W$_4$As$_4$IBr$_3$ [Pm, monoclinic] | r2SCAN+D3(BJ) | density: 8.833 g/cm³ | mean distance to the nearest neighbour: 2.580 Å | lattice constant a: 6.204 Å | lattice constant b: 3.322 Å | lattice constant c: 12.82 Å | β of the conventional cell: 94.37 °
SnSb$_2$Se$_2$Te$_2$ [R3m, rhombohedral], two-dimensional crystal, layer number N = 1 | r2SCAN+rVV10 (remark: doubtful: it includes the strain energy of another functional's geometry) | formation energy: -0.19 eV/atom
AgMg$_3$ [P6$_3$/mmc, hexagonal], (0001) surface plane, film thickness 12.2 Å | SevenNet-l3i5 (machine-learned potential) | surface energy: 0.51 J/m2
Rb$_2$S, (111)-oriented film, approximately 9 Å thick, with Na on the outermost Rb sites | HSE06@PBE | ionization energy: 4.87 eV
RuFe$_2$Co$_2$Ni [I4mm, tetragonal] | PBEsol | density of states within about 0.4 eV of the Fermi level: 1.196 states/eV per atom | spin polarisation near the Fermi level: -8.55 % | largest spin moment on one atom: 2.435 μB
Co2Ni3Cu [Cm] | MACE-MPA-0 (machine-learned potential) | transverse speed of sound in a polycrystal: 3.086 km/s | elastic Debye temperature: 459.8 K
BC8 Si | r2SCAN | lattice constant a: 6.643 Å | density: 2.546 g/cm³ | mean distance to the nearest neighbour: 2.318 Å | mean distance from Si to its 4 nearest neighbours: 2.374 Å; vs measured: a = 6.636 Å (powder), density 2.559 g/cm³ (Si-III (gamma), cubic, metastable, after pressure release)
baddeleyite-type TaNO, Nb dopant on a Ta site, on 1 of 8 sublattice sites | PBE | substitution energy: 0.51 eV
In$_2$BiTe$_3$, (10$\bar{1}$0)-oriented film, ~8 Å thick ({211} of the parent cubic lattice) | MS2 (remark: doubtful) | density of states within about 0.2 eV of the Fermi level: 0.450 states/eV per atom
Mg$_3$ScAg$_4$ [Im$\bar{3}$m, cubic] | PBE | density: 5.949 g/cm³ | mean distance to the nearest neighbour: 2.920 Å | lattice constant a: 6.744 Å | mean distance from Sc to its 8 nearest neighbours: 2.920 Å | mean distance from Mg to its 8 nearest neighbours: 2.920 Å
ZrSi, (010)-oriented film, approximately 8 Å thick, with Sn on the outermost Si sites | PBE | work function: 4.14 eV
MgSnSTe [R3m, rhombohedral], (11$\bar{2}$0) surface plane, film thickness 6.1 Å | LDA | theoretical smallest direct gap: 1.645 eV